We ran r²SCAN on gamma-In2S3 (P-3m1) and found that its ΔH_f is -0.7 eV per atom. In the lab, In2S3 (SOL-A) shows a formation enthalpy of -85 kcal/mol, or -0.737 eV/atom (298 K).
We ran r²SCAN on ThBeF6 (I-4) and found that its ΔH_f is -4.0 eV per atom.
We ran r²SCAN on Fe4Pt9Au3 (P4/mmm) and found that its ΔH_f is -0.2 eV per atom.
When LaLu3O6 (R3) is calculated with r2SCANh, the ΔH_f is -3.8 eV per atom.
When InIrLa2 (Fm-3m) is calculated with PBE, the ΔH_f is -0.4 eV per atom.
When Ta3WC3 (R3m) is calculated with r²SCAN, the ΔH_f is -0.6 eV per atom.
When AuCoO2 (R-3m) (without spin polarization) is calculated with r2SCAN+U, the ΔH_f is -0.9 eV per atom.
We ran r2SCAN+rVV10 on HfLi2I6 (R-3) and found that its ΔH_f is -1.2 eV per atom.
We ran r2SCAN+D3 on H2O2Cl4 (P21) and found that its ΔH_f is -0.3 eV per atom.
We ran r²SCAN on TlRh2Mg (P4/mmm) and found that its ΔH_f is -0.3 eV per atom.
We ran r²SCAN on Cu2Co15Lu2 (C2/m) and found that its ΔH_f is -0.1 eV per atom.
When YLaS4 (P21) is calculated with r2SCAN+rVV10, the ΔH_f is -2.1 eV per atom.
We ran r²SCAN on Al3BC (R3m) and found that its ΔH_f is -0.1 eV per atom.
We ran r2SCAN+rVV10 on Al2HfS4 (P-3m1) and found that its ΔH_f is -1.3 eV per atom.
We ran PBE on BiLuBa2O6 (I4/m) and found that its ΔH_f is -2.4 eV per atom.
When MnLi2O3 (Immm) is calculated with r²SCAN, the ΔH_f is -2.2 eV per atom. In the lab, MnLi2O3 (C2/m) shows a formation enthalpy of -1230 kJ/mol (powder, quoted experimental value).
We ran r²SCAN on orthorhombic PbBr2 and found that its ΔH_f is -1.1 eV per atom. Experimentally, it has a formation enthalpy of -278.7 kJ/mol (standard enthalpy quoted from a thermochemical table).
We ran r2SCAN+rVV10 on RaCsI3 (P63/mmc) and found that its ΔH_f is -1.9 eV per atom.
When FeBaSiO4 (Cc) is calculated with r2SCAN+U, the ΔH_f is -2.8 eV per atom.
We ran r2SCAN+rVV10 on KZnP (P63/mmc) and found that its ΔH_f is -0.6 eV per atom.
We ran HSE06+D3 on SnTiSe2S (Pnma) and found that its ΔH_f is -1.0 eV per atom.
When SbOF (P2/c) is calculated with PBE, the ΔH_f is -1.7 eV per atom.
When NiMg4O5 (I4/m) is calculated with r2SCAN+U, the ΔH_f is -2.7 eV per atom.
When ScNd2Si2 (P4/mbm) is calculated with PBE, the ΔH_f is -0.7 eV per atom.